Simulation summary

hexagonal close-packed Zn, (11-20) in-plane biaxial strain of +1.5% by SevenNet-l3i5 (machine-learned potential) → volume per atom 15.7 A^3/atom; vs expt.: unstrained Zn (P63/mmc): volume = 15.21 Å³/atom (diffraction)
PtNi3Ge2Si2 (Pm), +1.5% biaxial strain in the (001) plane by SevenNet-0 (machine-learned potential) → volume per atom 13.8 A^3/atom
ordered Sn0.2Si0.8C (#156) by DFT-PBEsol → volume per atom 11.4 A^3/atom
ordered Hg0.6Zn0.4Se0.2Te0.8 (#160), (0001) in-plane biaxial strain of -1.5% by PET-OMAD-S+D3(BJ) (machine-learned potential) → volume per atom 29.1 A^3/atom
C4 Mo3 Ta1 (#221) by AM05 → volume per atom 10.3 A^3/atom
MgCu2SiO4 (P-3m1) by rigid-ion Morse (force field) → volume per atom 11.0 A^3/atom
Mg1 S1 (#156), (0001) in-plane biaxial strain of +1% by DFT-r2SCAN → volume per atom 23.0 A^3/atom; vs expt.: unstrained Mg1 S1 (Fm-3m): volume = 17.61 Å³/atom (diffraction)
InGaO3 II, (0001) in-plane biaxial strain of +2% by DFT-PBEsol → volume per atom 11.8 A^3/atom; vs expt.: unstrained InGaO3 (P63/mmc): volume = 11.42 Å³/atom (diffraction)
klockmannite CuSe (#194), uniaxial strain ε = +2% along [0001] by DFT-PBEsol → volume per atom 19.8 A^3/atom; vs expt.: unstrained CuSe (P63/mmc): volume = 19.31 Å³/atom (diffraction)
CoPt2NiSi4 (Pm) by SevenNet-0 (machine-learned potential) → volume per atom 13.7 A^3/atom
Cr1 Hf1 N2 (#123) by MACE-MPA-0 (machine-learned potential) → volume per atom 10.4 A^3/atom
HfIn3N4 (Pm-3m) by DFT-PBEsol → volume per atom 12.6 A^3/atom